DFT (r2SCAN) predicts that InGaAsSb (Pmn21) has a lattice parameter a of 4.305 Å, a b-axis lattice constant of 8.718 Å and a lattice parameter c of 6.078 Å.

DFT (r2SCAN) predicts that an As-on-Ge substitution in tetragonal V4GaGe (P4/mmm) (1/4 substitution) has a lattice parameter a of 3.163 Å, a lattice parameter c of 8.139 Å, a mean dopant–neighbour distance over the 10 closest atoms of 2.619 Å and a relative change in volume per atom of -0.078 %.

r2SCAN+rVV10 predicts that a B-on-O substitution in CaC2-type BaO2 (1/16 substitution) has a calculated largest Eg near the Fermi energy of 2.152 eV and a calculated energy separation between the highest filled and lowest empty states of 0.000 eV.

SOGGA predicts that Al substituting for In in Cu3In (C2/m) (1 in 8) has a density of states within about 0.4 eV of the Fermi energy of 0.287 states/eV per atom.

vdW-DF3-opt2 predicts that the neutral S vacancy in rhombohedral Sc3S2 (R-3m) (simulation box of 35 atoms) has a density of states within about 0.4 eV of the Fermi energy of 0.853 states/eV per atom.

DFT (r2SCAN) gives a tetragonal CaRuCoSi2(1 0 0) slab (I-4m2) (d_slab = 8.0 Å) a calculated Eg of 0.00 eV.

DFT-PBEsol predicts that the neutral Ir vacancy in tetragonal SrMg2Ir4Si4 (I-42m) (simulation box of 33 atoms) has a density of states within about 0.4 eV of the Fermi energy of 0.336 states/eV per atom.

DFT (r2SCAN) gives the (100) surface of Ti3Al (I4/mmm) (3.9 Å film) a specific surface energy of 1.85 J/m².

DFT (r2SCAN) predicts that a hexagonal InBi(11-20) slab (P-6m2) (d_slab = 15.4 Å) has an average distance from each atom to its closest neighbor of 3.085 Å, a slab thickness between the outermost nuclei of 14.99 Å and a shortest interatomic distance of 3.050 Å.

DFT (r2SCAN) gives the neutral Si vacancy (site 3 of 7) in rhombohedral GeSi11 (R3) (simulation box of 48 atoms) a total spin magnetic moment of the cell of 2 Bohr magnetons and a maximum atom-resolved spin moment of 0.262 Bohr magnetons.

MS0 predicts that an orthorhombic Hf2TiN(0 1 0) slab (Immm) (d_slab = 4.1 Å) (remark: doubtful: it includes the strain energy of another functional's geometry) has a specific surface energy of 1.88 J/m².

HSE12 predicts that La6AgAuO12 (C2/m) has a calculated Eg of 3.01 eV.

DFT (r2SCAN) gives monoclinic ordered Ir2RhCoAl3.5Ga0.5 (Cm) (dopant pair: middle) (remark: doubtful: the cell, or its vacuum, may be too small for this result) a binding energy Eb of the defect pair (negative for attraction) of 0.008 eV.

r2SCAN+D4 gives Al substituting for Hg in Cu2HgI4 (P-42m) (1 in 4) a calculated largest Eg near the Fermi energy of 0.623 eV and a calculated energy separation between the highest filled and lowest empty states of 0.000 eV. In the lab, Cu2HgI4 (I-42m) shows a band gap of 1.96 eV (film, optical measurement).

BLYP+D3(BJ) predicts that a neutral Te-on-I antisite in Ga2Te2BrI (Cm) (36-atom cell, from the pure elements) (remark: doubtful: it includes the strain energy of another functional's geometry) has an energy of formation of 2.06 eV.

AM05 predicts that a Rb-on-Ba substitution in orthorhombic BaSrSi (Pnma) (1/8 substitution) has a calculated energy separation between the highest filled and lowest empty states of 0.000 eV.

r2SCAN+SOC predicts that the neutral vanadium vacancy (next to 7 Mo and 7 V) in rhombohedral V3Mo2 (R-3m) (in the molybdenum-rich limit, using a cell of 35 atoms) (remark: doubtful: it includes the strain energy of another functional's geometry) has an energy of formation of 3.24 eV.

SCAN predicts that hexagonal TiCoSi (P-62m) (remark: doubtful: the average over energy may be far from the value at the Fermi level itself, and can even change the other way) has a density of states within about 0.4 eV of the Fermi energy of 0.621 states/eV per atom.

hybrid DFT (HSE06) predicts that orthorhombic CoNiAg14 (Cmmm) has a density of states within about 0.4 eV of the Fermi energy of 0.272 states/eV per atom, a spin polarisation in the vicinity of the Fermi level of 2.99 % and a maximum atom-resolved spin moment of 2.049 Bohr magnetons.

GW (G₀W₀@r2SCAN) gives orthorhombic BaSrCdAs2 (Cmc21) a calculated Eg of 1.24 eV.

HSE12s gives trigonal Hf3Ta2NbC6 (P-3m1) a density of states within about 0.4 eV of the Fermi energy of 0.230 states/eV per atom.

HISS gives the neutral O vacancy (site 2 of 3) in orthorhombic V3O7 (Pmmn) (simulation box of 40 atoms) a calculated energy separation between the highest filled and lowest empty states of 1.542 eV.

DFT (r2SCAN) predicts that a Sc-on-Pb substitution in altaite (PbTe) (1/16 substitution) has a lattice parameter a of 6.507 Å, a mean dopant–neighbour distance over the 6 closest atoms of 3.033 Å and a relative change in volume per atom of -1.301 %.

DFT (r2SCAN) predicts that monoclinic ordered Ga0.625Al0.375P (Cm) has a calculated largest Eg near the Fermi energy of 1.857 eV and a calculated energy separation between the highest filled and lowest empty states of 1.857 eV.